PET-MAD-S 1.6+D3(BJ) (machine-learned potential) gives LiGaF₄ (space group No. 166) a lowest optical phonon frequency at Γ (imaginary shown as negative) of -59.68 cm^-1.
PET-MAD-S 1.6 (machine-learned potential) predicts that Cd₃AsBi (space group No. 67) has a lowest optical phonon frequency at Γ (imaginary shown as negative) of -51.73 cm^-1.
PBE+D4 predicts that copper(I) oxide (space group No. 224) (uniaxial strain ε = +4.5% along [110]) has a lowest optical phonon frequency at Γ (imaginary shown as negative) of 64.57 cm^-1.
SevenNet-l3i5 (machine-learned potential) predicts that KLaSn₂O₆ (space group No. 123) has a lowest optical phonon frequency at Γ (imaginary shown as negative) of 38.64 cm^-1.
LDA predicts that GaAlPSb (space group No. 156) has a lowest optical phonon frequency at Γ (imaginary shown as negative) of 64.77 cm^-1.
PBEsol predicts that cubic double perovskite barium zinc tungstate (uniaxial strain ε = +1.2% along [110]) has a lowest optical phonon frequency at Γ (imaginary shown as negative) of 92.20 cm^-1, an average ε∞ of 4.991 and a long-wavelength index of refraction (isotropic average) of 2.234.
r²SCAN gives alpha-PbO2-type stannic oxide (space group No. 60) (uniaxial strain ε = -1.5% along [100]) a lowest optical phonon frequency at Γ (imaginary shown as negative) of 145.5 cm^-1, an average ε∞ of 4.198 and a long-wavelength index of refraction (isotropic average) of 2.049. As measured, unstrained SnO2 (P42/mnm) has an electronic permittivity of 4.05 (average over crystal directions) and a refractive index of 2 (at 589 nm).
MACE-MPA-0+D3(BJ) (machine-learned potential) gives InGaN₂ (space group No. 156) a lowest optical phonon frequency at Γ (imaginary shown as negative) of 98.33 cm^-1.
PET-OMat-S+D3(BJ) (machine-learned potential) predicts that Al₈Se₅S₃ (space group No. 156) has a lowest optical phonon frequency at Γ (imaginary shown as negative) of 16.05 cm^-1.
PET-OMat-S (machine-learned potential) gives PdVGeSi (space group No. 6) a lowest optical phonon frequency at Γ (imaginary shown as negative) of 104.9 cm^-1.
PET-MAD-S 1.6 (machine-learned potential) gives AgY₂Zn₈In (space group No. 47) a lowest optical phonon frequency at Γ (imaginary shown as negative) of 55.20 cm^-1.
PET-OMat-S (machine-learned potential) gives IrSn₂ (space group No. 225) a lowest optical phonon frequency at Γ (imaginary shown as negative) of 134.6 cm^-1.